Computed values

Hf4ZrTi3S16 (P-3m1) by r2SCAN+D3(BJ) => computed largest eigenvalue gap in the neighborhood of the Fermi level 0.431 eV, computed HOMO-LUMO gap 0.431 eV
scheelite ThGeO4, (001) slab, 5.7 Å film by DFT-LDA => computed energy band gap 3.67 eV
TiSn2SSe5 (Cm) by DFT (PBE) => DOS near E_F (about ±0.2 eV) 0.285 states/eV per atom
HgTeWO6 (P-42_1m), (100) slab, 5.3 Å film by DFT (PBE) => EA 4.33 eV
BeGeCTe (I212121), under +3% of biaxial strain in the (010) plane (on the ordered crystal's own axes) by DFT (PBEsol) => lattice parameter along the a axis 4.794 angstrom, b 5.055 angstrom, c 11.21 angstrom
InAlPSb (P3m1), (11-20) slab, 8.5 Å film by DFT (PBEsol) => EA 3.85 eV
Se (P3_121) by PBE+D3 => computed largest eigenvalue gap in the neighborhood of the Fermi level 0.439 eV, computed HOMO-LUMO gap 0.439 eV; vs lab value: band gap = 1.74 eV (hexagonal, 300 K)
RhGe, (001)-oriented film, about 10 Å thick, with As for the outermost Ge by PBEsol+SOC => E_vac − E_F 4.95 eV
ordered Sn0.5Ge0.25Si0.25 (P3m1) by MACE-MPA-0 (machine-learned potential) => formation enthalpy 0.11 eV/atom
WMoIn2As2 (C2/m), (100) slab, 18.7 Å film by DFT (PBE) => E_vac − E_F 4.02 eV
CsSbP2O8 (P-3), N_O (4-fold site), 12.5% N by r2SCAN+D3(BJ) => M_tot per cell 1 μB, maximum site-projected spin moment 0.318 μB
SnGeSi14 (R3) by GFN1-xTB (tight binding) => Hill-averaged shear modulus G_H 42.22 GPa, polycrystalline Young's modulus (Hill) 107.4 GPa, elastic stiffness constant C11 129.8 GPa, elastic stiffness constant C12 48.26 GPa, elastic stiffness constant C13 53.21 GPa, elastic stiffness constant C33 136.7 GPa
WMo3Se6Te2 (P3m1), W_Se[0] (site 2 of 6), 36-atom cell by r2SCAN meta-GGA (remark: doubtful: the moment doesn't fit the electron count, so bands are partly filled on this k-mesh) => computed HOMO-LUMO gap 0.000 eV
TiTa (Cmmm), (100) surface, 4.9 Å film by DFT (PBE) (remark: doubtful: it includes the strain energy of another functional's geometry) => E_surf 1.97 J/m^2
Ti2CoAl3 (P4mm) by DFT (PBEsol) => DOS near E_F (about ±0.4 eV) 0.817 states/eV per atom
α-GeTe (R3m), neutral Ge-on-Te antisite, under -1.6% of biaxial strain in the (0001) plane, 32-atom cell by DFT (PBEsol) => average outward relaxation of the first-neighbor shell around the defect -0.208 angstrom, maximum host-atom displacement 0.307 angstrom
GaBP2 (R3m), (11-20) surface, 7.1 Å film by LAK => computed energy band gap 1.19 eV
Na3SbO4 (P-43n), Sn_Sb, 1 in 4 by DFT (PBE) (remark: doubtful: it includes the strain energy of another functional's geometry) => substitutional energy 2.21 eV
ordered PbS0.5Se0.5 (R-3m), (11-20) slab, 8.6 Å film by DFT (PBEsol) => computed energy band gap 1.23 eV; vs lab value: bulk PbS0.5Se0.5 (alloy, Fm-3m): band gap = 0.33 eV (300 K)
In3Ga5P6AsSb (Cm) by MACE-MPA-0 (machine-learned potential) => bulk modulus B_0 67 GPa
SnS2 (I-42d), (110) slab, 10.2 Å film by DFT (PBE) => EA 4.94 eV; vs lab value: SnS2 (P-3m1): electron affinity = 4.16 eV (single crystal, 300 K, slight surface contamination, possible band bending, XPS and IPES)
Ag2CuAl (P3m1), (11-20) slab, 4.2 Å film by DFT (PBEsol) => E_vac − E_F 4.50 eV
MoPBr, 2D sheet by DFT (PBE) => lattice parameter along the a axis 3.260 angstrom, out-of-plane distance between the outermost atoms 3.419 angstrom
δ-MoN (P6_3mc) by r2SCAN meta-GGA => lattice parameter along the a axis 5.734 angstrom, c 5.642 angstrom; vs lab value: a = 5.725, c = 5.608 Å (hexagonal, superstructure cell with doubled axes)